Computed values

In₂Ga₃AsSb₄ in Imm2, orthorhombic by GGA-PBEsol → ΔHf -0.10 eV per atom
rhombohedral lanthanum aluminium oxide in R-3c, rhombohedral, Nb_La defect, 1/8 substitution by GGA-PBEsol → cell spin magnetic moment 2 Bohr magnetons, largest on-site spin moment 1.156 Bohr magnetons
SrMg₂Sn₄ in P-1, triclinic, Ga_Sn defect (site 4 of 4), 1/16 substitution by GGA-PBEsol → substitution energy E_sub -0.02 eV
V3W in Fm-3m, (110) surface, 6.4 Å film by GGA-PBEsol → density of electronic states g(E) within roughly 0.2 eV on either side of the Fermi level 1.376 states/eV per atom
Zr₂Co₂Sn(100) surface in Cmmm, orthorhombic, 3.9 Å slab by LDA → density of electronic states g(E) within roughly 0.2 eV on either side of the Fermi level 0.967 states/eV per atom
Li₂ZnSiS₄(100) surface in I-4, tetragonal, 5.5 Å slab by r2SCAN+D4 → VBM depth below vacuum 6.04 eV
Al₅PSb₄ in Imm2, orthorhombic by GGA-PBEsol → me* 0.40 m0
dibismuth triselenide in P-1, triclinic by HSE → calculated widest DOS gap near the Fermi level EF 1.523 eV, calculated energy gap between occupied and unoccupied states 1.523 eV; vs measured: Bi2Se3 (trigonal layered, R-3m): band gap 0.2 eV (optical measurement)